First-principles data

Q: What does r2SCAN+rVV10 give for YScInN3 in No. 156 (remark: without LO-TO splitting)?
A: The maximum zone-center phonon frequency (no LO-TO splitting) is 608 cm^-1.

Task: estimate the PBEsol result for Si2GeO6 in No. 21 (-2% biaxial strain in the (100) plane).
Answer: cell volume per atom 14.3 A^3/atom

Q: What does PBE give for a free-standing 2D crystal of ZrSeTe (+2% biaxial strain in its plane)?
A: The ionisation energy is 4.87 eV.

Task: estimate the PBEsol result for Ca2PbF6 in No. 164 (remark: doubtful: it includes the strain energy of another functional's geometry).
Answer: E_form -3.39 eV atom⁻¹

Task: estimate the PET-OMat-S (machine-learned potential) result for Nb3P in No. 121.
Answer: lowest optical phonon frequency at Γ (imaginary shown as negative) -57.34 cm^-1

Task: estimate the PBEsol result for HfZr3O8 in No. 111.
Answer: lattice parameter a 5.061 Å, c lattice constant 5.164 Å, ρ_calc 7.284 g/cm³ and avg. NN distance r_NN 2.066 Å

In experiments on LaScO3 (Pnma), the band gap is 6.0 eV (onset of optical conductivity).
Task: estimate the HSEsol result for orthorhombic LaScO3.
Answer: calculated E_g 5.84 eV

Task: estimate the PBEsol result for ZrHfO4 in No. 115.
Answer: cell volume per atom 11.0 A^3/atom

Task: estimate the r2SCAN result for ZrHfSi2 in No. 47 (on the lattice of ZrTiSi2) (remark: doubtful).
Answer: average DOS within approximately ±0.2 eV of the Fermi level 0.353 states/eV per atom

Task: estimate the PBEsol result for a free-standing 2D crystal of HfSnSe4 (on the lattice of HfSnS4).
Answer: average DOS within approximately ±0.2 eV of the Fermi level 0.202 states/eV per atom

Task: estimate the PBEsol result for Cd3SeTe2 in No. 119 (at 1.5 GPa).
Answer: lattice parameter a 4.464 Å, c lattice constant 18.77 Å, ρ_calc 5.963 g/cm³, avg. NN distance r_NN 2.705 Å, shortest Te–neighbor distance in the first coordination shell 2.769 Å and longest Te bond length in the first coordination shell 2.770 Å

Task: estimate the PET-OMat-S (machine-learned potential) result for Cd4SSe2Te in No. 156 (+0.75% biaxial strain in the (0001) plane).
Answer: cell volume per atom 30.7 A^3/atom